DFT results

revTPSS run on AlB2-type ScB2 (space group P6/mmm) finished: volume = 10 Å³/atom; vs observed: volume 10.08 Å³/atom (diffraction)
AM05 run on diamond-cubic Ge finished: isotropic shear modulus = 49.6 GPa, isotropic Young's modulus = 119 GPa, isotropic Poisson's ratio = 0.199, elastic constant C11 = 115 GPa, elastic constant C12 = 41.6 GPa, elastic constant C13 = 41.6 GPa; vs observed: shear modulus 54.8 GPa, Young's modulus 128 GPa, Poisson's ratio 0.28, C11 128.5 GPa, C12 48.23 GPa (single crystal, 298 K)
PBEsol run on cotunnite-type SnCl2 (space group Pnma) finished: lattice constant a = 7.690 Å, lattice constant b = 4.308 Å, lattice constant c = 9.273 Å; vs observed: a = 7.793, b = 4.43, c = 9.207 Å (diffraction, on the paper's own axes)
PET-OMAD, Reuss's bound at 300 K, on a structure that the potential relaxed and DFT didn't run on tetragonal MoSi2 finished: bulk modulus = 193 GPa; vs observed: bulk modulus 210 GPa
r²SCANh run on tetragonal HoVO4 (space group I41/amd) finished: volume = 13 Å³/atom; vs observed: volume 12.98 Å³/atom (diffraction)
PBE+D3 run on zinc blende BP finished: TO phonon at Γ = 822 cm⁻¹; vs observed: zone-centre TO phonon 800 cm⁻¹ (zincblende, Raman)
r2SCAN run on hexagonal Lu5Sn3 (space group P63/mcm) finished: energy of formation = -0.7 eV/atom
optB86b-vdW run on γ'-MoC (space group P63/mmc) finished: isotropic shear modulus = 141 GPa, isotropic Young's modulus = 372 GPa, isotropic Poisson's ratio = 0.320, elastic constant C11 = 521 GPa, elastic constant C12 = 165 GPa, elastic constant C13 = 318 GPa; vs observed: MoC (hexagonal): Poisson's ratio 0.204
BLYP run on half-Heusler HoNiSb finished: lattice constant a = 6.446 Å; vs observed: a = 6.262 Å (powder)
vdW-DF2 run on cubic YB6 (space group Pm-3m) finished: elastic constant C33 = 432 GPa, elastic constant C44 = 37.2 GPa, elastic constant C66 = 37.2 GPa
PBE run on tetragonal GdAg2 (space group I4/mmm) finished: volume = 22 Å³/atom; vs observed: volume 21.84 Å³/atom (diffraction)
r²SCAN+rVV10 run on EuPO4 (space group P21/c) finished: cohesive energy = 5.93 eV per atom
PBE run on C16 Zr2Ni (space group I4/mcm) finished: volume = 18 Å³/atom; vs observed: volume 18.47 Å³/atom (diffraction)
B3LYP run on antifluorite Na2Te finished: computed least direct gap = 3.23 eV
SCAN run on monoclinic CsSbS2 (space group P21/c) finished: energy of formation = -0.8 eV/atom
PBE0 run on MnWO4 (space group P2/c) (remark: the highest of several in any direction) finished: LO phonon at Γ = 915 cm⁻¹
vdW-DF-cx run on monoclinic Bi2CdS4 (space group C2/m) finished: volume = 24 Å³/atom
LC-ωPBE run on hexagonal perovskite Ba5Ta4O15, single point on the r2SCAN geometry finished: computed least direct gap = 9.93 eV
BEEF-vdW run on cubic La2O3 (space group Ia-3) finished: computed band gap = 3.6 eV; vs observed: La2O3 (C-form, Ia-3): optical gap 5.6 eV (film, onset of strong absorption, UV absorption edge)
HSE06 run on tetragonal RhSn2 (space group I4/mcm) finished: energy of formation = -0.5 eV/atom
optB88-vdW run on CsCl-type CsAu finished: volume = 39 Å³/atom; vs observed: volume 38.60 Å³/atom (293 K, diffraction)
r²SCANh run on monoclinic TaCl5 (space group C2/m) finished: computed band gap = 3.9 eV
PBE0 run on monoclinic Li2In2GeS6 (space group Cc), single point on the r2SCAN geometry finished: computed band gap = 3.8 eV; vs observed: band gap 3.45 eV
HSE06 run on cubic RuSe2 (space group Pa-3) finished: energy of formation = -0.7 eV/atom; vs observed: formation enthalpy -160 kJ/mol, or -0.56 eV per atom (at 298 K, from decomposition pressures)